Computed values

A sheet of NbWTe3S was studied in SCAN, where its DOS within ~0.2 eV of E<sub>F</sub> equals 0.687 states/eV per atom.

MgGeNAs (P3m1, trigonal) was studied in MACE-MPA-0 (machine-learned potential), where its cell volume per atom equals 18.2 Å^3/atom.

ordered Sr<sub>0.5</sub>Ca<sub>0.5</sub>TiO<sub>3</sub> (I-42m, tetragonal) was studied in WC (remark: doubtful), where its effective mass of electrons equals 0.81 m_0.

Within PBE, MgZn<sub>5</sub>S<sub>6</sub> (Cm, monoclinic) (at 6 GPa) is found to have a cell volume per atom of 19.1 Å^3/atom.

KLaHfNbO<sub>6</sub> (F-43m, cubic) (at 2.5 GPa) was studied in PBEsol (remark: doubtful), where its unit-cell parameter a equals 8.053 Å and its avg. NN distance at the Hf site (6 neighbors) equals 2.040 Å.

ordered In<sub>0.5</sub>GaAl<sub>0.5</sub>S<sub>3</sub> (R3, rhombohedral) was studied in SevenNet-0 (machine-learned potential), where its lowest optical phonon frequency at Γ (imaginary shown as negative) equals 48.71 cm-1.

Within LAK, ZrTiS4 (P-4m2) (remark: doubtful: it includes the strain energy of another functional's geometry) is found to have a ΔE<sub>f</sub> of -1.32 eV atom⁻¹.

Within SevenNet-0 (machine-learned potential), ZrNbMn (Imma, orthorhombic) (remark: doubtful: it relaxed to a cell whose proportions differ from the given one's by over 8%) is found to have a lowest optical phonon frequency at Γ (imaginary shown as negative) of -38.87 cm-1.

Within PBE, K2AuInBr6 (Fm-3m) (remark: without LO-TO splitting) is found to have a highest phonon wavenumber at q = 0 (without LO–TO splitting) of 156 cm-1.

Within WC, rock-salt PbTe (Fm-3m) is found to have a cell volume per atom of 33.3 Å^3/atom. In the lab, PbTe (Fm-3m) shows a volume of 29.18 Å³/atom (diffraction).

Within PBE, SnTe (Pmmn) (on the lattice of GeTe) is found to have a mean nearest-neighbour (NN) spacing of 3.023 Å and an avg. NN distance at the Sn site (6 neighbors) of 3.026 Å.

Within GW (G₀W₀@PBE), orthorhombic KNbO<sub>3</sub> is found to have a computed energy gap of 3.60 eV.

Within PBEsol, ordered MoSe<sub>0.25</sub>Te<sub>1.75</sub> (P3m1, trigonal) (uniaxial [1-100] strain of +1%) is found to have a hole eff. mass (directional harmonic avg.) of 1.438 m_0.

TaNb4N5 (Amm2) (+1.5% biaxial strain in the (001) plane) was studied in PBEsol, where its cell volume per atom equals 10.9 Å^3/atom.

Within r2SCAN, ordered BaZr<sub>0.5</sub>Hf<sub>0.5</sub>O<sub>3</sub> (Fm-3m, cubic) is found to have a computed smallest direct gap of 3.912 eV.

ordered In<sub>0.5</sub>Al<sub>0.5</sub>P (P-4m2, tetragonal) (uniaxial [110] strain of -0.5%) was studied in GFN1-xTB (tight binding), where its cell volume per atom equals 23.7 Å^3/atom.

Ru<sub>2</sub>Co<sub>2</sub>Cu<sub>3</sub>Al<sub>7</sub> (P4mm, tetragonal) (+2.4% (001) biaxial strain) was studied in PBE, where its net magnetic moment μ equals 0.02 Bohr magnetons per atom.

CaCO3 (Pnma) (+1.6% biaxial strain in the (001) plane) was studied in r2SCAN, where its effective mass of electrons equals 1.37 m_0.

Within optB88-vdW, t-HfO<sub>2</sub> (uniaxial [100] strain of +3%) is found to have an E<sub>strained</sub> − E<sub>unstrained</sub> of 6.671 meV atom⁻¹ and a uniaxial normal stress (compression negative) of 6.337 GPa.

Within SevenNet-0+D3(BJ) (machine-learned potential), Th<sub>2</sub>N<sub>2</sub>Se (I4/mmm, tetragonal) is found to have an elastic modulus C<sub>44</sub> of 8.81 GPa and a Voigt-Reuss-Hill Poisson ratio ν<sub>VRH</sub> of 0.363.

Au<sub>2</sub>Cu<sub>2</sub>SnSb (I4mm, tetragonal) was studied in PBEsol, where its cell volume per atom equals 18.0 Å^3/atom.

TiHfCN (P4/mmm, tetragonal) (+1% (001) biaxial strain) was studied in PBE (remark: without LO-TO splitting), where its highest phonon wavenumber at q = 0 (without LO–TO splitting) equals 581 cm-1.

Within HSE06@PBE, MgPbGe<sub>2</sub>N<sub>4</sub> (Cm, monoclinic) is found to have a computed energy gap of 2.00 eV.

Ti<sub>6</sub>FeTeS (P-6, hexagonal) was studied in LDA, where its DOS within ~0.2 eV of E<sub>F</sub> equals 1.048 states/eV per atom.

Within PET-OMAD-S (machine-learned potential), GePt3S4 (Pmmm) (remark: without LO-TO splitting) is found to have a highest phonon wavenumber at q = 0 (without LO–TO splitting) of 448 cm-1.

GaAl<sub>6</sub>NAs<sub>6</sub> (Cm, monoclinic) was studied in r2SCAN, where its mass density equals 4.015 g cm⁻³, its mean nearest-neighbour (NN) spacing equals 2.294 Å, its unit-cell parameter a equals 12.85 Å, its lattice constant b equals 3.897 Å, its lattice parameter c equals 11.52 Å and its conventional unit-cell parameter β equals 94.83 deg.

Zr2Ta3N5 (R-3m) (at 20 GPa) was studied in MACE-MPA-0 (machine-learned potential), where its cell volume per atom equals 10.8 Å^3/atom.

ordered Mg<sub>0.25</sub>Zn<sub>0.75</sub>S<sub>0.5</sub>Se<sub>0.5</sub> (P3m1, trigonal) was studied in PET-MAD-S 1.6 (machine-learned potential) (remark: without LO-TO splitting), where its highest phonon wavenumber at q = 0 (without LO–TO splitting) equals 370 cm-1.

Within PBEsol, WGeSi (C2/m, monoclinic) (+2.4% (010) biaxial strain) is found to have a DOS within ~0.4 eV of E<sub>F</sub> of 0.236 states/eV per atom, an E<sub>strained</sub> − E<sub>unstrained</sub> of 21.99 meV atom⁻¹ and a mean in-plane stress σ<sub>∥</sub> (positive = tensile) of 9.751 GPa.

Mn<sub>2</sub>NiZn (P4/mmm, tetragonal) (+2% [100] uniaxial strain, lateral dimensions fixed) was studied in PBE, where its DOS within ~0.2 eV of E<sub>F</sub> equals 0.725 states/eV per atom, its ⟨v<sub>F</sub>⟩ equals 3.467 10⁵ m/s, its spin polarization near E<sub>F</sub> equals -44.01 %, its largest on-site spin moment equals 3.444 Bohr magnetons, its E<sub>strained</sub> − E<sub>unstrained</sub> equals 1.723 meV atom⁻¹ and its uniaxial normal stress (compression negative) equals 2.205 GPa.

Within PBEsol, Ruddlesden-Popper Ba<sub>2</sub>SnO<sub>4</sub> (I4/mmm, tetragonal) (-3% (110) biaxial strain) is found to have an ε<sub>s</sub> of 18.5.

Within LDA, AgCrSe<sub>2</sub> (R3m, rhombohedral) (+1% (0001) biaxial strain) (remark: without LO-TO splitting) is found to have a highest phonon wavenumber at q = 0 (without LO–TO splitting) of 278 cm-1. As measured, unstrained AgCrSe2 (R3m) has a highest zone-centre phonon of 263.7 cm⁻¹ (single crystal, in the basal plane, 14 K, infrared reflectivity).